First-principles data

Q: What does GGA-PBEsol give for a neutral Sc-on-Ga antisite (site 1 of 2) in ScGa2Al3N6 (Cm) (36-atom cell, from the pure elements)?
A: The formation enthalpy is -2.07 eV.

Q: What does GGA-PBEsol give for the CdAs (010) surface (Pbca, orthorhombic) (7.8 Å thick film)?
A: The ⟨d_NN⟩ is 2.551 angstrom, the slab thickness between the outermost nuclei is 5.486 angstrom and the separation of the closest pair of atoms is 2.478 angstrom.

Task: estimate the PET-OMAD-S (machine-learned potential) result for the ordered Zr0.5Ti0.5C (010) surface (Pmmn, orthorhombic) (6.8 Å thick film).
Answer: surface energy γ 1.81 J/m2

Q: What does GGA-PBEsol give for a neutral S vacancy (site 4 of 6) in Cd2HgS3 (P3m1) (36-atom cell)?
A: The avg. 1NN radial relaxation around the defect (+ outward, − inward) is -0.378 angstrom and the displacement d_max of the most displaced host atom is 1.136 angstrom.

Q: What does GGA-PBEsol give for ordered Ba0.5Sr0.5Cu2O2 (I-4m2, tetragonal) (remark: doubtful)?
A: The hole effective mass (harmonic mean over directions) is 1.160 m₀.

Q: What does HSE give for the (10-10) surface of hexagonal-diamond Ge (P63/mmc) (10.4 Å film, hydrogen-capped)?
A: The electron affinity is 3.33 eV.

Task: estimate the PET-OMat-S+D3(BJ) (machine-learned potential) result for a neutral vacancy on the N sublattice in willemite-II Si3N4 (Si-rich environment, 28 atoms per supercell).
Answer: formation enthalpy 2.69 eV

Task: estimate the GGA-PBE result for the Cd2AsCl (11-20) surface (P3m1, trigonal) (9.0 Å thick film).
Answer: surface energy γ 0.10 J/m2

Q: What does GGA-PBEsol give for the LaTaO4 (010) surface (C2/c, monoclinic) (17.1 Å thick film)?
A: The surface energy γ is 1.17 J/m2.

Task: estimate the GGA-PBEsol result for Si replacing Ga (site 3 of 3) in Ti3Mo3Ga4 (Amm2, orthorhombic) (12.5% Si substitution).
Answer: density of electronic states g(E) within roughly 0.4 eV on either side of the Fermi level 0.465 states/eV per atom

Q: What does PBE+D3(BJ) give for WSeTe (P-3m1, trigonal)?
A: The calculated bandgap is 0.53 eV.

Task: estimate the GGA-PBE result for Y3Ti3Al2C2 (P4mm).
Answer: a-axis lattice constant 4.535 angstrom and c-axis length 9.126 angstrom

Task: estimate the GGA-PBEsol result for ordered Nb0.5Ta0.5Mo (Fm-3m, cubic).
Answer: atomic volume 16.3 A^3/atom

Task: estimate the PET-MAD-S 1.6 (machine-learned potential) result for Se substituting for P in KTiPBr2 (P-6m2) (1 in 7).
Answer: substitutional energy -1.36 eV

Task: estimate the PET-OMat-S (machine-learned potential) result for the (110) surface of AlSb (F-43m) (6.5 Å film).
Answer: surface energy γ 0.55 J/m2

Task: estimate the MACE-MPA-0 (machine-learned potential) result for W6C5 (C2/m).
Answer: isotropic shear modulus μ (Hill approximation) 97.04 GPa, aggregate Young's modulus Y (VRH) 247.8 GPa, Poisson's ratio ν_H in the Hill approximation 0.277, longitudinal wave velocity of the polycrystalline aggregate 4.483 km s⁻¹, transverse acoustic velocity v_T in polycrystalline form 2.491 km s⁻¹ and elastic-constant Debye temperature T_D 368.9 K

Task: estimate the PBE+U result for the ordered Zr0.5Ti0.5O2 (001) surface (P21212, orthorhombic) (11.4 Å thick film).
Answer: ionization potential 4.70 eV

Task: estimate the DFT-LDA result for the Ag (10-11) surface (R-3m, rhombohedral) (4.9 Å thick film).
Answer: calculated bandgap 0.00 eV
When bulk Ag (Fm-3m) is measured, the band gap is 0 eV (a metal, no gap).

Q: What does GGA-PBE give for the (100) surface of TaIrSi2 (Pmn21) (8.3 Å film)?
A: The surface energy γ is 1.30 J/m2.

Q: What does SevenNet-l3i5 (machine-learned potential) give for the NbMoAs2 (11-20) surface (P-6m2, hexagonal) (7.9 Å thick film)?
A: The surface energy γ is 0.87 J/m2.

Task: estimate the GGA-PBE result for a neutral H interstitial in PtSSe (P3m1) (24-atom cell, from the pure elements) (remark: doubtful: it includes the strain energy of another functional's geometry).
Answer: formation enthalpy 0.84 eV

Q: What does GGA-PBEsol give for a neutral Al-on-P antisite in AlPO4 (I-4) (under -1% of biaxial strain in the (001) plane, 30-atom cell)?
A: The calculated widest DOS gap near the Fermi level E_F is 5.227 eV and the calculated gap between the highest occupied and lowest unoccupied levels is 0.545 eV.
In experiments on undoped AlPO4 (phase not stated), the optical gap is 8.1 eV.

Q: What does LAK give for GaPb3 (P63/mmc, hexagonal)?
A: The density of electronic states g(E) within roughly 0.4 eV on either side of the Fermi level is 0.536 states/eV per atom.

Q: What does r²SCAN give for a neutral vacancy on the S sublattice (site 6 of 8) in SnW2MoS8 (P3m1, trigonal) (36-site supercell, all Δμ = 0 relative to the elemental phases) (remark: doubtful: it includes the strain energy of another functional's geometry)?
A: The formation enthalpy is 3.23 eV.